Compound & Space group & Functional & Bandgap (r2SCAN, SOC not included) [eV] & experiment \\
\hline
Cs3InGa8 & I-4m2 & r2SCAN & 0.40 & - \\
PaS2I & Pmmn & r2SCAN & 0.91 & - \\
AuRhS2 & P2/c & r2SCAN & 0.42 & - \\
BaSi(AsO4)2 & C2/m & r2SCAN & 4.38 & - \\
CsK2CoH6 & R-3 & r2SCAN & 2.56 & - \\
C5H5CuN4 & Pca21 & r2SCAN & 1.84 & - \\
Na2CeMgSe4 & P2/m & r2SCAN & 1.05 & - \\
CsTl2YF6 & R-3 & r2SCAN & 4.93 & - \\
Rb2TaSBr5 & I4mm & r2SCAN & 1.95 & - \\
SrTcO4I & C2/m & r2SCAN & 1.51 & - \\
Tl2Cd(CO3)2 & R-3m & r2SCAN & 3.59 & - \\
RbNaCa2Cl6 & R3 & r2SCAN & 6.07 & - \\
Fr2O & R-3m & r2SCAN & 1.12 & - \\
Rb2LiNp3O12 & R-3m & r2SCAN & 1.19 & - \\
Ca6Si3O11(OH)2 & P-1 & r2SCAN & 5.27 & - \\
C16H24CoKO10 & R3 & r2SCAN & 4.62 & - \\
In2S3 & Fddd & r2SCAN & 1.35 & In2S3 (I41/amd): band gap = 2.12 eV (powder, optical characterisation) \\
orthorhombic perovskite CaZrS3 & - & r2SCAN & 1.55 & - \\
InGaS3 & P1 & r2SCAN & 1.11 & InGaS3 (P61): band gap = 2.73 eV (imaging spectroscopic ellipsometry) \\
BaMgS2 & Pmmn & r2SCAN & 2.68 & - \\
Rb2YGaSi4O12 & C2/c & r2SCAN & 4.93 & - \\
Cd6TiO8 & Fm-3m & r2SCAN & 0.82 & - \\
Rb2KYBr6 & P2_1/c & r2SCAN & 5.05 & - \\
Li3NbO4 & I4/mmm & r2SCAN & 1.66 & - \\